formula; space group; system; method; V/N [Å^3/atom]; observed
cubic Al4PAs3; #215; +2% uniaxial strain along [001]; r2SCAN; 22.5; -
hexagonal NiFe2Co; #187; -; PBE; 11.3; -
orthorhombic Ba2LaTaO6; #38; -; PBE; 18.4; -
tetragonal RbKMg2F6; #123; -; PBE; 14.0; -
CSi3O8; Cmmm; -; PBEsol; 7.5; -
tetragonal MnFe3Ni12; #123; +0.8% biaxial strain in the (001) plane; SevenNet-0 (machine-learned potential); 11.2; -
8H-ZnS; -; at 2 GPa; PBEsol; 18.8; ZnS (8-layer polytype, P63mc) at ambient pressure: volume 19.71 Å³/atom (diffraction)
L10 NiCu; #123; -2.4% biaxial strain in the (001) plane; PBEsol; 10.6; -
Ta; Im-3m; -; PBE; 18.3; volume 18.06 Å³/atom (diffraction)
wurtzite GaN; P63mc; -1% uniaxial strain along [0001]; Tersoff (force field); 11.3; unstrained GaN (P63mc): volume 11.52 Å³/atom (diffraction)
sphalerite-type CdTe; -; +0.5% uniaxial strain along [111]; PBEsol; 34.3; unstrained CdTe (F-43m): volume 34.01 Å³/atom (diffraction)
hexagonal ZrCo3B2; #191; -1% uniaxial strain along [11-20]; PBEsol; 10.0; unstrained ZrCo3B2 (P6/mmm): volume 10.39 Å³/atom (diffraction)